{"formula": "CsTa(PO4)2", "sg": "P-3", "xc": "r2SCAN+rVV10", "formation energy per atom [eV atom⁻¹]": -2.72}
{"formula": "Rb2CaBiI", "sg": "P4/nmm", "case": "temperature: 300, bands: hse06, carriers: electrons, doping: 19", "xc": "strained cells' stresses (r2SCAN)", "longitudinal elastic stiffness given to AMSET [GPa]": 21}
{"formula": "KAuS2", "sg": "C2/m", "xc": "r2SCAN+rVV10 with independent particles and HSE06's gap, at 589 nm", "birefringence at 589 nm (if below the direct band gap)": 1.444, "refractive index at 589 nm (for photon energies below the direct gap)": 2.69}
{"formula": "K2ScReO6", "sg": "P4mm", "xc": "r²SCAN", "electronic part of the relative permittivity (εel)": 4.73, "wavenumber of the softest optical phonon [cm-1]": 134, "max. Gamma-point phonon frequency (incl. LO/TO splitting) [cm-1]": 885, "maximum principal refractive index n_max": 2.19, "maximum principal value of the scandium Born effective charge tensor [e]": 5.64}
{"formula": "hexagonal YCo3B2", "sg": "P6/mmm, hexagonal", "xc": "r²SCAN", "formation energy per atom [eV atom⁻¹]": -0.40}
{"formula": "tetragonal YCu2Si2", "sg": "I4/mmm, tetragonal", "xc": "GGA-PBEsol", "intrinsic resistivity at 300 K [μΩ·cm]": 9.2}
{"formula": "orthorhombic LaSeCl", "sg": "Pnma, orthorhombic", "xc": "r2SCAN+rVV10", "electron effective mass [mₑ]": 0.66}
{"formula": "ZnHfF6", "sg": "C2/m", "xc": "r²SCAN", "atomic volume [Å^3/atom]": 15.3}
{"formula": "rhombohedral BiAlO3", "sg": "R3c, rhombohedral", "xc": "vdW-DF-cx", "formation energy per atom [eV atom⁻¹]": -2.23}
{"formula": "orthorhombic PdPt3S4", "sg": "Cmmm, orthorhombic", "xc": "r2SCAN+rVV10", "electron effective mass [mₑ]": 0.91}
{"formula": "TaC", "sg": "P63/mmc", "xc": "r²SCAN", "planar-surface αs [%]": 42, "localized surface plasmon resonance quality factor −ε1/ε2 at 800 nm": 0.00, "800 nm reflectivity [%]": 57, "T_vis (daylight, 10 nm thick film) [%]": 18, "ΔR between polarizations at 800 nm [points]": 2, "ratio of the two largest principal plasma energies (smaller/larger)": 1}
{"formula": "rhombohedral CdZn2TeO6", "sg": "R3, rhombohedral", "xc": "r²SCAN", "atomic volume [Å^3/atom]": 11.3}
{"formula": "rhombohedral NiBi2Se", "sg": "R-3m, rhombohedral", "xc": "GGA-PBEsol", "atomic volume [Å^3/atom]": 23.6}
{"formula": "Sr3Ag2", "sg": "R-3", "observed": "volume = 35.54 Å³/atom (diffraction)", "xc": "r2SCAN+rVV10", "atomic volume [Å^3/atom]": 34.9}
{"formula": "orthorhombic Ba2Sr", "sg": "Cmmm, orthorhombic", "xc": "anisotropic Eliashberg theory in PBEsol", "superconducting transition temperature from anisotropic Eliashberg theory [K]": 0.0}
{"formula": "Ca2TaWN4", "sg": "P-6m2", "xc": "r²SCAN", "density [g/cm^3]": 8.98, "energy relative to competing phases [meV atom⁻¹]": 47, "atomization energy per atom [eV atom⁻¹]": 6.13, "density of states at the Fermi level [per eV per atom]": 0.23}
{"formula": "Re3B2", "sg": "P-3m1", "xc": "anisotropic Eliashberg theory in PBEsol", "superconducting transition temperature from anisotropic Eliashberg theory [K]": 5.1}
{"formula": "orthorhombic MgPtAl2", "sg": "Cmcm, orthorhombic", "case": "element: Pt", "xc": "PBEsol, harmonic", "softest optical mode frequency at q = 0 in GGA-PBEsol (negative if unstable) [cm-1]": 89, "ω_max(Γ) (PBEsol, no NAC) [cm-1]": 325, "minimum phonon wavenumber over wave vectors that double the unit cell (DFT-PBEsol, negative when imaginary) [cm-1]": 51, "most negative phonon frequency (PBEsol, 0 if no imaginary modes) [cm-1]": 0, "maximum lattice vibrational frequency at the PBEsol level [cm-1]": 347, "average phonon frequency (PBEsol) [cm-1]": 206}
{"formula": "chalcopyrite copper gallium sulfide", "observed": "electron mass = 0.13 m_e (phase-shift-difference), hole mass = 0.69 m_e (chalcopyrite)", "xc": "r²SCAN", "electron density-of-states effective mass [mₑ]": 0.18, "m*e along the lightest axis [mₑ]": 0.18, "largest principal value of the conduction-band effective mass tensor [mₑ]": 0.19, "vertical energy gap from the conduction band edge to the next band up [eV]": 1.11, "hole density-of-states effective mass [mₑ]": 0.94, "hole effective mass in the lightest direction [mₑ]": 0.71}
{"formula": "orthorhombic sodium gallium hydride (NaGaH4)", "sg": "Cmcm, orthorhombic", "xc": "G0W0 from r2SCAN (with r2SCAN's spin-orbit coupling added)", "computed spin-orbit-corrected G0W0 minimum direct gap [eV]": 8.05, "computed offset of the smallest direct gap above the band gap in G0W0 with SOC [eV]": 0.32}
{"formula": "tetragonal KNa2AuTe", "sg": "I4mm, tetragonal", "case": "temperature: 300", "xc": "PET-OMAD, anharmonic (SCPH) (on a structure that the potential relaxed and DFT didn't)", "lowest static mode wavenumber in the superlattice at 300 K from SCPH using a machine-learned force field [cm-1]": 11, "static ω of the softest cell-doubling phonon (T = 300 K, SCPH, ML potential) [cm-1]": 17, "lowest static optical phonon frequency at Γ, if that mode is polar (SCPH, ML potential, 300 K) [cm-1]": 49, "σ^A(300 K) from SCPH using an ML potential": 0.39, "vibrational free energy at 300 K from SCPH with a machine-learned potential [meV atom⁻¹]": -67.4, "minimum T with no imaginary phonon modes (SCPH + MLIP) [K]": 0.0}
{"formula": "La3Ru4I", "sg": "P-6m2", "xc": "r2SCAN+rVV10", "density [g/cm^3]": 7.54, "atomization energy per atom [eV atom⁻¹]": 5.53, "density of states at the Fermi level [per eV per atom]": 0.501}
{"formula": "monoclinic Ra2Pb(BO3)2", "sg": "C2/m, monoclinic", "case": "temperature: 300, carriers: holes, doping: 19", "xc": "AMSET in r2SCAN with spin-orbit coupling", "S (AMSET, p = 10¹⁹ cm⁻³, T = 300 K) [μV/K]": 388}
{"formula": "orthorhombic SnBrF3", "sg": "Cmc2_1, orthorhombic", "xc": "HSE", "computed smallest direct gap [eV]": 2.24}
{"formula": "rhombohedral Ba9HfSn8O27", "sg": "R-3, rhombohedral", "xc": "r²SCAN", "magnetization M [Bohr magnetons per atom]": 0.00}
{"formula": "hexagonal lead iodide (PbI2)", "sg": "P6_3/mmc, hexagonal", "xc": "rev-vdW-DF2", "magnetization M [Bohr magnetons per atom]": 0.00}
{"formula": "tetragonal Na2AlSi", "sg": "P4/nmm, tetragonal", "case": "compare: mixture", "xc": "GGA-PBEsol", "PBEsol equilibrium volume [Å^3/atom]": 24.51, "E_f (PBEsol) [eV atom⁻¹]": -0.048}
{"formula": "hexagonal Yb2ReOs3", "sg": "P6_3/mmc, hexagonal", "xc": "r²SCAN", "remark": "the magnetic order is undecided", "magnetization M [Bohr magnetons per atom]": 0.12}
{"formula": "rock-salt titanium nitride", "xc": "GGA-PBEsol", "coherence length ξ of the defect-free superconductor [nm]": 71, "λep⟨(ħω)²⟩ [meV²]": 1252, "superconducting gap anisotropy on the Fermi surface [%]": 41, "London magnetic penetration depth of the defect-free crystal [nm]": 32, "ωln [meV]": 36.2}
{"formula": "rhombohedral SmTh", "sg": "R-3m, rhombohedral", "xc": "r²SCAN", "atomic volume [Å^3/atom]": 32.7}
{"formula": "Ca2MgTl", "sg": "Fm-3m", "xc": "r²SCAN", "density [g/cm^3]": 4.41, "atomization energy per atom [eV atom⁻¹]": 2.32, "density of states at the Fermi level [per eV per atom]": 0.458}
{"formula": "orthorhombic AlC2N3Te", "sg": "Pmmn, orthorhombic", "xc": "r2SCAN+rVV10", "magnetization M [Bohr magnetons per atom]": 0.00}